{"compound": "BaCaIn2O2Sr4", "space_group": "I4/mmm", "system": "+3.38% shear strain between [001] and [100]", "method": "vdW-DF3-opt1", "density of states within about 0.2 eV of the Fermi level [states/eV per atom]": 0.798, "energy relative to the unstrained cell [meV/atom]": 3.275, "shear stress [GPa]": 1.139}
{"compound": "Ga2Al2N3P", "space_group": "P3m1", "system": "+1.6% biaxial strain in the (0001) plane, other dimensions held", "method": "DFT-r2SCAN", "density of states within about 0.2 eV of the Fermi level [states/eV per atom]": 0.036, "energy relative to the unstrained cell [meV/atom]": 7.380, "mean in-plane stress, positive in tension [GPa]": 5.621}
{"compound": "Cu4MgTi", "space_group": "F-43m", "method": "DFT-PBEsol", "density of states within about 0.2 eV of the Fermi level [states/eV per atom]": 0.569, "shear modulus (Hill average) [GPa]": 63.54, "Young's modulus (Hill average) [GPa]": 164.3, "elastic constant C11 [GPa]": 198.0, "elastic constant C12 [GPa]": 99.09, "elastic constant C44 [GPa]": 75.15}
{"compound": "N3Ta4", "space_group": "I4/mmm", "system": "+2.4% uniaxial strain along [001]", "method": "DFT-PBEsol", "density of states within about 0.2 eV of the Fermi level [states/eV per atom]": 0.333, "energy relative to the unstrained cell [meV/atom]": 11.94, "uniaxial stress, positive in tension [GPa]": 13.22}
{"compound": "Ba2InSr", "space_group": "P4mm", "method": "DFT-r2SCAN", "density of states within about 0.2 eV of the Fermi level [states/eV per atom]": 1.222, "mean Fermi velocity [10⁵ m/s]": 2.741, "Drude plasma energy (mean over directions) [eV]": 2.599, "Drude plasma energy (in the basal plane) [eV]": 2.812, "Drude plasma energy (along c) [eV]": 2.107, "resistivity times mean free path, ρλ (mean over directions) [10⁻¹⁶ Ω m²]": 25.54}
{"compound": "AlAs2Ga3N2", "space_group": "Cm", "method": "DFT-r2SCAN", "density of states within about 0.2 eV of the Fermi level [states/eV per atom]": 0.102}
{"compound": "Zn5Cu4", "space_group": "I4/mmm", "method": "DFT-PBEsol", "density of states within about 0.2 eV of the Fermi level [states/eV per atom]": 0.219}
{"compound": "Al3BN2Sb2", "space_group": "P3m1", "method": "DFT-HSE06", "density of states within about 0.2 eV of the Fermi level [states/eV per atom]": 0.150}
{"compound": "MnGaAl2", "space_group": "I4/mmm", "method": "DFT (LDA)", "density of states within about 0.2 eV of the Fermi level [states/eV per atom]": 0.421, "mean Fermi velocity [10⁵ m/s]": 3.644, "spin polarisation near the Fermi level [%]": 37.69, "largest spin moment on one atom [μB]": 1.947}
{"compound": "Cu3PtGa4", "space_group": "P4/mmm", "method": "HISS+SOC", "remark": "doubtful", "density of states within about 0.2 eV of the Fermi level [states/eV per atom]": 0.235}
{"compound": "In", "space_group": "I4/mmm", "method": "DFT-r2SCAN", "density of states within about 0.2 eV of the Fermi level [states/eV per atom]": 0.392, "mean Fermi velocity [10⁵ m/s]": 16.87}
{"compound": "AlCNbSc2", "space_group": "P4/mmm", "system": "on the lattice of Sc2ZrAlC", "method": "DFT-HSE06", "density of states within about 0.2 eV of the Fermi level [states/eV per atom]": 0.444}
{"compound": "PdSc5", "space_group": "C2/m", "method": "DFT-HSE06", "density of states within about 0.2 eV of the Fermi level [states/eV per atom]": 0.937}
{"compound": "CN4Nb4Ti", "space_group": "P-6m2", "experimental value": "CN4Nb4Ti (alloy, Fm-3m): Young's modulus 460 GPa (sound velocity)", "method": "DFT-PBEsol", "density of states within about 0.2 eV of the Fermi level [states/eV per atom]": 0.460, "shear modulus (Hill average) [GPa]": 190.9, "Young's modulus (Hill average) [GPa]": 475.7, "elastic constant C11 [GPa]": 560.3, "elastic constant C12 [GPa]": 198.7, "elastic constant C13 [GPa]": 124.7}
{"compound": "NbZrGe2As2", "space_group": "P4mm", "system": "on the lattice of HfZrGe2As2", "method": "DFT-r2SCAN", "density of states within about 0.2 eV of the Fermi level [states/eV per atom]": 0.262}
{"compound": "Hf4CN3", "space_group": "Cmmm", "system": "on the lattice of Ti4CN3", "method": "DFT-HSE06", "density of states within about 0.2 eV of the Fermi level [states/eV per atom]": 0.182}
{"compound": "AlTa2W", "space_group": "P4/mmm", "method": "optB88-vdW", "density of states within about 0.2 eV of the Fermi level [states/eV per atom]": 0.567, "mean Fermi velocity [10⁵ m/s]": 3.663}
{"compound": "Ga2Te3", "space_group": "R-3m", "method": "DFT (LDA)", "density of states within about 0.2 eV of the Fermi level [states/eV per atom]": 0.431}
{"compound": "AgAlNiZr", "space_group": "P-6m2", "method": "DFT (LDA)", "density of states within about 0.2 eV of the Fermi level [states/eV per atom]": 0.559}
{"compound": "HfGa2Al", "space_group": "I4/mmm", "system": "on the lattice of TaGa2Al", "method": "DFT-PBEsol", "density of states within about 0.2 eV of the Fermi level [states/eV per atom]": 0.272, "mean Fermi velocity [10⁵ m/s]": 7.214, "Drude plasma energy (mean over directions) [eV]": 5.223, "Drude plasma energy (in the basal plane) [eV]": 5.297, "Drude plasma energy (along c) [eV]": 5.073, "resistivity times mean free path, ρλ (mean over directions) [10⁻¹⁶ Ω m²]": 14.58}
{"compound": "HfIn", "space_group": "P2_1/m", "system": "on the lattice of NbIn", "method": "DFT-PBEsol", "density of states within about 0.2 eV of the Fermi level [states/eV per atom]": 0.799, "mean Fermi velocity [10⁵ m/s]": 3.412, "Drude plasma energy (mean over directions) [eV]": 4.070, "resistivity times mean free path, ρλ (mean over directions) [10⁻¹⁶ Ω m²]": 12.19}
{"compound": "AuBaGa2Si", "space_group": "I4mm", "method": "DFT-PBEsol", "density of states within about 0.2 eV of the Fermi level [states/eV per atom]": 0.427, "shear modulus (Hill average) [GPa]": 30.15, "Young's modulus (Hill average) [GPa]": 79.28, "elastic constant C11 [GPa]": 92.17, "elastic constant C12 [GPa]": 64.65, "elastic constant C13 [GPa]": 55.68}
{"compound": "Ni3Zn", "space_group": "P4/mmm", "method": "SCAN", "density of states within about 0.2 eV of the Fermi level [states/eV per atom]": 0.838, "mean Fermi velocity [10⁵ m/s]": 3.257, "spin polarisation near the Fermi level [%]": -61.34, "largest spin moment on one atom [μB]": 0.846}
{"compound": "WCu3", "space_group": "Pm-3m", "system": "on the lattice of WRu3", "method": "DFT-r2SCAN", "density of states within about 0.2 eV of the Fermi level [states/eV per atom]": 1.046, "mean Fermi velocity [10⁵ m/s]": 2.418, "spin polarisation near the Fermi level [%]": -61.54, "largest spin moment on one atom [μB]": 1.179, "Drude plasma energy (mean over directions) [eV]": 4.052, "resistivity times mean free path, ρλ (mean over directions) [10⁻¹⁶ Ω m²]": 10.32}